Simulation summary

formula & symmetry & system & method & result & observed \\
\hline
LiAlSi$_{3}$O$_{8}$ & #1 & - & DFT-r2SCAN & formation energy per atom -3.00 eV per atom & - \\
NaVW2O8 & P2/c & - & r²SCAN+U & K$_{0}$ 102 GPa & - \\
Mn$_{2}$NiCuAs$_{2}$ & #115 & - & DFT-r2SCAN & volumetric mass density 6.79 g/cm3; cohesive energy 3.75 eV per atom; DOS at E$_{F}$ 0.184 per eV per atom & - \\
NaNbSe$_{2}$ & #194 & - & r²SCAN+rVV10, at 300 K with vibrations & V(300 K) from r2SCAN with phonon contributions 20.40 Å³/atom & volume = 20.10 Å³/atom (diffraction) \\
MgFeF6 & P21/c & - & r²SCAN+U & formation energy per atom -2.74 eV per atom & - \\
NaLiAuSb & #59 & - & r²SCAN+rVV10 & net magnetic moment μ 0.00 Bohr magnetons per atom & - \\
Ba$_{2}$Ag$_{2}$NiO$_{2}$Se$_{2}$ & #139 & - & r²SCAN linear response, Monte Carlo & Néel temperature from linear-response theory 125 K & - \\
AlBN2 & Pna21 & - & DFT-HSE06 & net magnetic moment μ 0.00 Bohr magnetons per atom & - \\
strontium aluminate & #82 & - & DFT-r2SCAN & volumetric mass density 3.34 g/cm3; cohesive energy 6.17 eV per atom & - \\
TaCo$_{2}$PH & #63 & - & DFT-r2SCAN & net magnetic moment μ 0.00 Bohr magnetons per atom & - \\
Gd4C2H2Se & R3m & - & DFT-r2SCAN & calculated band gap 0.00 eV & - \\
chromium difluoride & #33 & - & r²SCAN+U+rVV10 & formation energy per atom -2.67 eV per atom & CrF2 (P21/c): formation enthalpy = -778.2 kJ/mol (298.15 K) \\
RuBeSi & #43 & - & DFT-PBE & mean atomic volume 11.3 Å³/atom & - \\
Fe$_{3}$Al$_{2}$ & #166 & - & DFT-r2SCAN & net magnetic moment μ 1.06 Bohr magnetons per atom & - \\
NaLiGd2O4 & P2/c & - & DFT-r2SCAN & mean atomic volume 13.8 Å³/atom & - \\
TlBa2RuO6 & C2/m & - & DFT-r2SCAN & net magnetic moment μ 0.00 Bohr magnetons per atom & - \\
YbUN$_{2}$ & #141 & - & DFT-r2SCAN & mean atomic volume 14.4 Å³/atom & - \\
ScPdCuAu & #129 & - & DFT-r2SCAN & volumetric mass density 10.66 g/cm3; energy relative to competing phases 89 meV atom⁻¹; cohesive energy 4.45 eV per atom; DOS at E$_{F}$ 0.26 per eV per atom & - \\
Pt$_{3}$Au$_{2}$Ga$_{6}$Al$_{4}$ & #139 & - & DFT-r2SCAN & formation energy per atom -0.61 eV per atom & - \\
bismuth oxide fluoride & #157 & - & r²SCAN+D4 & net magnetic moment μ 0.00 Bohr magnetons per atom & - \\
Rb$_{2}$SmScTe$_{4}$ & #166 & - & r²SCAN+rVV10 & formation energy per atom -1.54 eV per atom & - \\
LiSnF$_{3}$ & #160 & compare: mixture & RPBE & RPBE band gap 4.34 eV & - \\
CsBiTe2 & R-3m & - & DFT-PBE & net magnetic moment μ 0.00 Bohr magnetons per atom & - \\
matlockite-type strontium fluorobromide & - & - & HSEsol & calculated band gap 6.31 eV & - \\
NaCeS$_{2}$ & #166 & - & DFT-PBE & net magnetic moment μ 0.25 Bohr magnetons per atom & - \\
Ti$_{2}$Ni$_{5}$Pt & #15 & - & DFT-r2SCAN & mean atomic volume 12.1 Å³/atom & - \\
ordered Au$_{2}$Se$_{0.5}$S$_{0.5}$ & #215 & - & r²SCAN+D4 & volumetric mass density 9.55 g/cm3; energy relative to competing phases 65 meV atom⁻¹ & - \\
Cs$_{2}$KGaBr$_{6}$ & #225 & - & r²SCAN+rVV10 & volumetric mass density 4.06 g/cm3; energy relative to competing phases 60 meV atom⁻¹; cohesive energy 3.04 eV per atom & - \\
Fe3Co2 & I4/mmm & - & DFT-r2SCAN & volumetric mass density 8.25 g/cm3; energy relative to competing phases 4 meV atom⁻¹; cohesive energy 4.88 eV per atom; DOS at E$_{F}$ 0.34 per eV per atom & - \\
HfTi$_{2}$Ni$_{9}$ & #166 & - & DFT-r2SCAN & net magnetic moment μ 0.00 Bohr magnetons per atom & - \\
Cs$_{3}$AuPbGe$_{3}$ & #25 & - & DFT-HSE06 & calculated smallest direct band-gap energy E$_{g}$,dir 1.09 eV & - \\
NaFeBr$_{4}$ & #19 & - & r²SCAN+rVV10 & maximum local magnetic moment 3.77 Bohr magnetons; net magnetization 0.00 T; lowest energy among non-FM spin configurations, referenced to FM -11 meV per magnetic atom & - \\